Formula, Symmetry, Functional, Remark, net magnetization [Bohr magnetons per atom], measured
BaFe2Se3, "Pnma, #62", r2SCANh, in its own antiferromagnetic order, 0.00, -
erbium ferrite orthoferrite, -, HSE06+D3, in its own antiferromagnetic order; 4f moments left out, 0.00, -
InPd2Ti, "Fm-3m, #225", DFT (r2SCAN), -, 0.00, -
bcc elemental chromium, -, B3LYP, in its own antiferromagnetic order, 0.00, -
orthorhombic lanthanum iron oxide, -, HSE06+D3, in its own antiferromagnetic order, 0.00, "saturation moment per atom = 0.0088 μB (orthorhombic perovskite, single crystal, in a saturating field, weak ferromagnetic moment of canted antiferromagnet)"
W10O29, P2/m, rev-vdW-DF2, -, 0.00, -
AsCV2 MAX phase, -, vdW-DF2, -, 0.00, -
Ba2GdInTe5, "Cmc2_1, #36", vdW-DF2, -, 0.78, -
YbAs, Fm-3m, r2SCAN+rVV10, in its own antiferromagnetic order, 0.00, -
Ca3Fe2Si3O12, Ia-3d, AM05, in its own antiferromagnetic order, 0.00, -
CdI2-type VCl2, P-3m1, HSE06+D3, in its own antiferromagnetic order, 0.00, -
cubic iron monogermanide, -, PBE+D3, -, 0.52, "saturation moment per atom = 0.5 μB (B20, bulk, field-saturated helimagnet)"
1T-chromium ditelluride, -, revPBE+D3, D3 may have made this false, 0.80, saturation moment per atom = 0.5667 μB
hexagonal MnPtGa, P63/mmc, DFT (r2SCAN), -, 1.36, "net moment = 1.1 μB/atom (saturated by a field of about 0.5 T along c, from 2 to 50 K, by magnetometry, on a single crystal)"
hexagonal tantalum disilicide, -, HSEsol, -, 0.00, -
Sr2YbNbO6, P21/c, DFT (LDA), -, 0.10, -
Co3Al2Si3O12, Ia-3d, LAK, in its own antiferromagnetic order, 0.00, -
L12 uranium trialuminide, -, PBE+D3, in its own antiferromagnetic order, 0.00, -
D022 VNi3, I4/mmm, HSEsol, -, 0.10, -
spinel iron(II) orthogermanate, -, PBE0, in its own antiferromagnetic order, 0.00, -
D8₈ Mn5Si3, -, MS2, -, 0.12, -
tetrahedrite Cu12S13Sb4, -, LAK, -, 0.07, -
CeCoIn5, "P4/mmm, #123", rVV10, -, 0.10, -
Bi4Ce3Pd3, "I-43d, #220", rVV10, -, 0.00, -
TiNiSb, F-43m, DFT (r2SCAN), in its own antiferromagnetic order, 0.00, -
gamma′-tetrairon mononitride, "Pm-3m, #221", vdW-DF-cx, -, 1.90, "saturation moment per atom = 1.78 μB (0 K, absolute saturation)"
Cr5Ge3, I4/mcm, BEEF-vdW, in its own antiferromagnetic order, 0.00, -
SmCrO3, Pnma, HSEsol, in its own antiferromagnetic order; 4f moments left out, 0.00, -
rhombohedral titanous fluoride, -, rev-vdW-DF2, -, 0.25, -
B2 HfRu, "Pm-3m, #221", r2SCAN+D4, -, 0.00, -
BaMn2Sb2, I4/mmm, rVV10, in its own antiferromagnetic order, 0.00, -
trirutile-type nickel tantalate, -, BEEF-vdW, in its own antiferromagnetic order, 0.00, -